Computed values

r2SCAN+DMFT at 600 K with a fixed double counting, paramagnetic gives gadolinium titanate (Fd-3m) an instantaneous local moment by DMFT of 1.168 μB and a lasting local moment by DMFT of 0.00 μB.

PBEsol+DMFT at 600 K, paramagnetic predicts that Sr2BiIrO6 (C2/m) has an instantaneous local moment by DMFT of 1.867 μB, a lasting local moment by DMFT of 1.39 μB and a paramagnet's gap by DMFT of 0.0 eV.

PBEsol+DMFT at 600 K, paramagnetic gives orthorhombic bismuth manganese trioxide an instantaneous local moment by DMFT of 4.01 μB, a lasting local moment by DMFT of 3.89 μB and a paramagnet's gap by DMFT of 0.0 eV. Experiment gives BiMnO3 (monoclinic distorted perovskite, C2/c) a band gap of 0.9 eV (powder, soft X-ray emission and absorption).

PBEsol+DMFT at 600 K, paramagnetic predicts that NaMn3V4O12 (Im-3) has an instantaneous local moment by DMFT of 4.038 μB, a lasting local moment by DMFT of 3.96 μB and a paramagnet's gap by DMFT of 0.0 eV.

PBEsol+DMFT at 600 K, paramagnetic gives Sr2BiOsO6 (C2/m) an instantaneous local moment by DMFT of 2.701 μB, a lasting local moment by DMFT of 2.41 μB and a paramagnet's gap by DMFT of 0.4 eV.

r2SCAN+DMFT at 600 K, paramagnetic gives K2NiF4-type SRO214 an instantaneous local moment by DMFT of 1.741 μB, a lasting local moment by DMFT of 0.89 μB and a paramagnet's gap by DMFT of 0.0 eV.

PBEsol+DMFT at 600 K, paramagnetic gives Gd2Ru2O7 (Fd-3m) an instantaneous local moment by DMFT of 2.058 μB, a lasting local moment by DMFT of 1.64 μB and a paramagnet's gap by DMFT of 0.0 eV.

r2SCAN+DMFT at 600 K, paramagnetic predicts that Ca3Mn2O7 (I4/mmm) has an instantaneous local moment by DMFT of 3.053 μB, a lasting local moment by DMFT of 2.85 μB and a paramagnet's gap by DMFT of 2.1 eV. In the lab, Ca3Mn2O7 (Cmc21) shows a band gap of 1.29 eV (polycrystal, 295 K, diffuse reflectance).

PBEsol+DMFT at 600 K, paramagnetic gives GaRuO4 (P2_1/c) an instantaneous local moment by DMFT of 2.591 μB, a lasting local moment by DMFT of 2.24 μB and a paramagnet's gap by DMFT of 0.3 eV.

PBEsol+DMFT at 600 K with a fixed double counting and no 4f levels on divalent Eu predicts that EuCoGe3 (I4mm) has an instantaneous local moment by DMFT of 1.344 μB and a lasting local moment by DMFT of 0.11 μB.